Crystal & Symmetry & measured & Theory & Remark & Volume [A^3/atom] \\
\hline
EuWO4 & I41/a & - & r²SCAN+D4 & - & 14 \\
orthorhombic ZnAs & - & volume 19.46 Å³/atom (100 K, diffraction) & r²SCAN+D3 & - & 19 \\
CoF2 & P42/mnm & volume 11.69 Å³/atom (diffraction) & r²SCAN+D4 & - & 11 \\
Na3Si17 & Fd-3m, cubic & - & PBE+D3 & - & 20 \\
ThSi2 & P6/mmm & volume 20.38 Å³/atom (diffraction) & MACE-MPA-0 (a learned potential that was trained on PBE), at its own relaxed structure and not DFT's & - & 20 \\
MnBr2 & P-3m1 & - & r²SCAN+D3 & D3 may have made this false & 27 \\
Co2Si & Pnma & volume 10.89 Å³/atom (diffraction) & vdW-DF2 & - & 11 \\
spinel Tm2CdS4 & - & - & DFT-LDA & - & 23 \\
Rb2CO3 & P21/c & volume 17.97 Å³/atom (diffraction) & DFT (PBEsol) & - & 18 \\
orthorhombic LaInO3 & Pnma & volume 13.97 Å³/atom (295 K, diffraction) & revPBE+D3 & - & 14 \\
MnPS3 & C2/m & - & revTPSS & it relaxed far from the starting structure & 25 \\
sulvanite Cu3VS4 & P-43m, cubic & volume 19.59 Å³/atom (diffraction) & vdW-DF2 & - & 22 \\